DFT results

Ba2 O6 Ru1 Sn1 in P4/mmm, no. 123; MACE-MPA-0 (machine-learned potential); volume: 14.1 Å³ per atom
O6 Pb2 Sn1 Zr1 in P4mm, no. 99; DFT-PBE; volume: 14.5 Å³ per atom
GaScAl2N4 in R-3m; DFT-PBEsol; volume: 9.3 Å³ per atom
CaPd2Si2 in I4/mmm, at 6 GPa; DFT-PBE; volume: 16.9 Å³ per atom
L11 PtCu, +2% equibiaxial strain in (0001); PET-MAD-S 1.6 (machine-learned potential); volume: 13.9 Å³ per atom
Ge1 Hf1 O8 Ti1 Zr1 in I$\bar{4}$, no. 82, uniaxially strained by +1.5% along [001]; DFT-PBEsol; volume: 10.6 Å³ per atom
Co1 Fe1 in P$\bar{6}$m2, no. 187, uniaxially strained by +2% along [0001]; DFT (LDA) (remark: doubtful); volume: 9.7 Å³ per atom [experimental value: unstrained Co1 Fe1 (Pm-3m): volume = 11.66 Å³/atom (diffraction)]
Al10 Nb1 W1 in P312, no. 149; DFT-PBE; volume: 15.9 Å³ per atom
ZrSiO4 in P321; MACE-MPA-0 (machine-learned potential); volume: 20.8 Å³ per atom [experimental value: ZrSiO4 (I41/amd): volume = 10.95 Å³/atom (diffraction)]
Nb1 O6 Pb2 Ru1 in P4/mmm, no. 123, -1% equibiaxial strain in (001); DFT-PBE; volume: 13.0 Å³ per atom
As4 Dy1 Ni2 in Fddd, no. 70; DFT-PBE; volume: 19.4 Å³ per atom
ordered Mg$_{0.375}$Zn$_{0.625}$S in Pm, no. 6, +1% equibiaxial strain in (100); DFT-r2SCAN; volume: 20.9 Å³ per atom
Hf1 S1 Se1 in P$\bar{3}$m1, no. 164, -1.5% equibiaxial strain in (0001); DFT (LDA); volume: 21.4 Å³ per atom
Co1 Ga5 Y1 in P4/mmm, no. 123, +4.5% equibiaxial strain in (001); DFT-PBE; volume: 18.6 Å³ per atom
As4 C1 Mo1 W4 in P3m1, no. 156; DFT-PBEsol; volume: 14.6 Å³ per atom
NaCl-type mercuric telluride; DFT-r2SCAN; volume: 28.3 Å³ per atom [experimental value: HgTe (F-43m): volume = 33.50 Å³/atom (diffraction)]
ilmenite-type SnMnO3 in R-3; PET-OMat-S (machine-learned potential); volume: 12.6 Å³ per atom [experimental value: volume = 12.02 Å³/atom (diffraction)]
C3 Nb2 Ta1 in C2/m, no. 12, C2/m-ordered, unlike-pair fraction 44%; SevenNet-0 (machine-learned potential); volume: 11.4 Å³ per atom
hexagonal gallium(II) telluride in P6$_{3}$/mmc, no. 194; PBE+D3(BJ); volume: 29.9 Å³ per atom [experimental value: GaTe (C2/m): volume = 29.94 Å³/atom (diffraction)]
Co4 Fe1 in C2/m, no. 12, uniaxially strained by +2% along [100]; DFT-PBEsol; volume: 10.7 Å³ per atom
As1 Te4 V1 in Cmmm, no. 65, P = 0.5 GPa; SevenNet-l3i5 (machine-learned potential); volume: 29.6 Å³ per atom
Ge1 N4 Sn2 in I$\bar{4}$2d, no. 122; DFT (LDA); volume: 12.7 Å³ per atom
CuAu-ordered Al$_{0.5}$Ga$_{0.5}$N; MACE-MPA-0 (machine-learned potential); volume: 11.2 Å³ per atom
Al1 Cu2 Ga1 O4 in P2/m, no. 10; DFT-PBEsol; volume: 10.4 Å³ per atom
Ge11 Pb1 in P3m1, no. 156; DFT-PBE; volume: 25.3 Å³ per atom
Mg2 O6 Si1 Ti1 in R3, no. 146, uniaxially strained by -2.4% along [11$\bar{2}$0]; rigid-ion Morse (force field); volume: 9.5 Å³ per atom
TiO2 in P6422, -1% biaxial strain in the (0001) plane; SevenNet-0 (machine-learned potential); volume: 20.0 Å³ per atom [experimental value: unstrained TiO2 (P42/mnm): volume = 10.38 Å³/atom (diffraction)]
Mo1 Se1 Te1 in R3m, no. 160; vdW-DF2; volume: 26.5 Å³ per atom
Al1 Ga2 N1 Sb2 in Imm2, no. 44; PET-OMat-S (machine-learned potential); volume: 22.3 Å³ per atom
rhombohedral lanthanum orthoferrite in R$\bar{3}$c, no. 167, -4.5% equibiaxial strain in (0001); DFT-PBE; volume: 11.4 Å³ per atom [experimental value: unstrained LaFeO3 (Pnma): volume = 12.11 Å³/atom (diffraction)]
ordered Si$_{3.5}$Ge$_{1.5}$C$_{2}$ in Cm, no. 8, uniaxially strained by +1.5% along [001]; PBE+D3; volume: 14.3 Å³ per atom
Cd2 Mn2 Nb2 O9 in P$\bar{3}$c1, no. 165; PBE+U; volume: 12.9 Å³ per atom